Calculated properties

At the PET-OMat-S (machine-learned potential) level, Rb2PtSi2 (P-3m1) shows a C$_{11}$ of 13.95 GPa, a C$_{12}$ of 14.33 GPa, a C$_{13}$ of 0.45 GPa, a C$_{33}$ of 203.3 GPa and a C$_{44}$ of -0.58 GPa.

According to DFT (PBE), cubic perovskite SrTiO$_{3}$ (under biaxial strain of -1% in the (110) plane) has an average volume per atom of 12 Å^3/atom. Experiment gives unstrained SrTiO3 (Pm-3m) a volume of 11.91 Å³/atom (diffraction).

According to r2SCAN+D3(BJ)-ATM, In2SbP (P-4m2) has a ΔE$_{f}$ of -0.2 eV/atom.

According to RPBE, tetragonal MnFeCo$_{3}$Pd$_{3}$ (P4mm, #99) (under biaxial strain of +1.6% in the (001) plane) has a DOS within ~0.2 eV of E$_{F}$ of 0.935 states/eV per atom, a spin polarization near E$_{F}$ of -66.04 % and a maximum atom-resolved spin moment of 3.760 Bohr magnetons.

At the HSE06@PBE level, monoclinic Ta$_{2}$O$_{5}$ (C2/m, #12) (-0.8% strain applied along the [010] axis) shows a calculated energy gap of 5.0 eV. Measurements on unstrained Ta2O5 (phase not stated) find a band gap of 3.9 eV.

According to DFT (PBE), tetragonal ordered Hf$_{0.5}$Zr$_{0.5}$O$_{2}$ (P-4m2, #115) (under biaxial strain of -1.5% in the (001) plane) has an average volume per atom of 11 Å^3/atom.

At the DFT (PBE) level, rhombohedral MgZn$_{3}$HfO$_{6}$ (R3m, #160) (remark: doubtful) shows a unit-cell edge length c of 40.93 angstrom.

At the SevenNet-0+D3(BJ) (machine-learned potential) level, ZnSnF6 (Pm) (+2% biaxial strain in the (100) plane) shows an average volume per atom of 13 Å^3/atom. In experiments on unstrained ZnSnF6 (R-3), the volume is 13.55 Å³/atom (diffraction).

At the r2SCAN meta-GGA level, rock-salt TbAs shows a DOS within ~0.2 eV of E$_{F}$ of 0.058 states/eV per atom, a spin polarization near E$_{F}$ of 66.02 % and a maximum atom-resolved spin moment of 5.828 Bohr magnetons. Experimentally, it has an ordered moment of 7.7 μB (for Tb, at a low temperature, by neutron diffraction).

According to optB88-vdW, Y2PN (P4/mmm) has a DOS within ~0.2 eV of E$_{F}$ of 0.067 states/eV per atom.

At the PET-OMat-S (machine-learned potential) level, 6H-SiC (P63mc) (started as P63mc) shows a relative energy E$_{rel}$ (reference: R3m structure) of -1.06 meV atom⁻¹.

According to HSE06 hybrid DFT, B3 ZnO has a calculated energy gap of 2.4 eV. Experiment gives it a band gap of 3.27 eV (zinc blende).

According to PET-OMAD-S (machine-learned potential), monoclinic ordered Ba$_{0.5}$Ca$_{0.5}$Si$_{2}$ (P2/m, #10) (-1% strain applied along the [010] axis) has an average volume per atom of 23 Å^3/atom.

At the SevenNet-l3i5 (machine-learned potential) level, HfSeTe (P-6m2) (remark: doubtful: it includes the strain energy of another functional's geometry) shows a ΔE$_{f}$ of -1.0 eV/atom.

At the DFT (PBEsol) level, a sheet of SnSe (+2% biaxial strain in its plane) (remark: doubtful) shows a maximum first-shell Sn–neighbour separation r$_{max}$ of 3.202 angstrom.

At the PBE+rVV10L level, monoclinic Nb$_{2}$W$_{5}$ (C2/m, #12) (+2% strain applied along the [100] axis) shows a DOS within ~0.2 eV of E$_{F}$ of 0.427 states/eV per atom.

According to DFT (PBEsol), calcite-type ScBO$_{3}$ has an electron band mass of 1.42 mₑ.

According to DFT (PBEsol), double perovskite Ba$_{2}$CdOsO$_{6}$ (external pressure of 3 GPa) has a magnetic moment per atom of 0.2 μB per atom.

At the PBE0@PBE level, a freestanding sheet of BO$_{2}$N (+0.5% in-plane uniaxial strain perpendicular to the shortest lattice vector) shows a calculated energy gap of 3.2 eV.

According to r2SCAN meta-GGA, monoclinic ordered Sn$_{0.5}$Si$_{0.5}$O$_{2}$ (Cc, #9) (+2.4% strain applied along the [010] axis) has a maximum first-shell Si–neighbour separation r$_{max}$ of 1.640 angstrom and an avg. transverse strain ε$_{T}$ of 0.143 %.

According to DFT-LDA, monoclinic ordered WS$_{0.5}$Se$_{1.5}$ (P2/m, #10) (under biaxial strain of +2% in the (001) plane) has a calculated energy gap of 0.7 eV.

According to HSE06@PBE, a freestanding sheet of ordered InSe$_{0.5}$S$_{0.5}$ (isotropic in-plane strain of +1.5%) (remark: doubtful) has an ionisation energy of 6.4 eV.

According to rev-vdW-DF2, trigonal SnTa$_{2}$CGe$_{2}$ (P3m1, #156) has a ΔE$_{f}$ of 0.3 eV/atom.

According to DFT (PBEsol), monoclinic Hf$_{3}$Si$_{3}$N$_{8}$ (C2, #5) has an average volume per atom of 12 Å^3/atom.